{"formula": "HgS", "sg": "P3m1", "xc": "HISS+SOC", "computed smallest direct gap [eV]": 0.797, "hole mass (harmonic mean over directions) [m_e]": 0.196, "expt.": "HgS (P3221): band gap = 2.0 eV"}